DFT results

crystal, space group, observed, method, volume [Å³ per atom]
CaPb3 intermetallic, Pm-3m, volume 29.25 Å³/atom (diffraction), GGA-PBEsol, 28.8
CaMg2Bi2, P-3m1, volume 29.76 Å³/atom (diffraction), PET-OMAD-S (machine-learned potential), 29.4
Sn2GeSi, R3m, -, GGA-PBEsol, 27.8
O2-type LiCoO2, -, LiCoO2 (R-3m): volume 8.06 Å³/atom (diffraction), MACE-MPA-0 (machine-learned potential), 8.5
α-CTa2, -, "volume 13.77 Å³/atom (293 K, diffraction)", GGA-PBEsol, 13.6
Mg2ZnO3, I4/mmm, -, MACE-MPA-0 (machine-learned potential), 9.8
RbKRe4As4, C2/m, -, LDA, 21.3
indium aluminum gallium oxide (In2AlGaO6), R3, -, GGA-PBE, 11.3
Si2SeS3, Cm, -, PET-OMAD-S+D3(BJ) (machine-learned potential), 22.9
indium gallium aluminum phosphide (InGa2Al3P6), Cm, -, GGA-PBEsol, 21.1
Hf3NbN4, C2/m, -, MACE-MPA-0 (machine-learned potential), 11.5
In3GaTeSe3, P3m1, -, PET-MAD-S 1.6+D3(BJ) (machine-learned potential), 29.4
Si, P43212, "Si (Fd-3m): volume 20.02 Å³/atom (300 K, diffraction)", LDA, 17.5
calcium magnesium antimonide (CaMg2Sb2), P-3m1, volume 28.51 Å³/atom (diffraction), GGA-PBE, 28.9
In3GaAlPAs4, Cm, -, r²SCAN, 25.5
In2Te5, Cmc21, In2Te5 (C2/c): volume 35.19 Å³/atom (diffraction), LDA, 33.1
Bi2Se3, Pnma, volume 28.11 Å³/atom (diffraction), GGA-PBE, 30.7
rock-salt AgCl, Fm-3m, volume 21.33 Å³/atom (diffraction), r²SCAN, 21.3
HgZn5Te6, Cm, -, r²SCAN, 29.6
cobalt iodide (CoI2), P-3m1, -, rev-vdW-DF2, 26.7
barium zirconium titanium oxide (Ba2ZrTiO6), Fm-3m, -, WC, 13.5
TiMoN, I41md, -, MACE-MPA-0 (machine-learned potential), 12.2
AlB3P4, P-43m, -, r²SCAN, 13.9
YMn6Si4Ge2, P6/mmm, -, GGA-PBE, 13.8
Pd3Pt2NiSi2Ge, Pm, -, r²SCAN, 14.1
KLaZrSnO6, I4/mmm, -, GGA-PBE, 14.1
chalcopyrite MgSiAs2, -, -, GGA-PBEsol, 23.4
pseudobrookite-type Ti3O5, -, volume 10.77 Å³/atom (diffraction), MACE-MPA-0 (machine-learned potential), 11.7
zinc-blende SiGe, F-43m, -, GFN1-xTB (tight binding), 23.1
Ge2Si3, Cm, -, GGA-PBE, 21.7
indium gallium antimonide (In2GaSb3), Imm2, -, r²SCAN, 33.0
tetragonal SrC2, -, volume 19.09 Å³/atom (diffraction), GGA-PBE, 19.2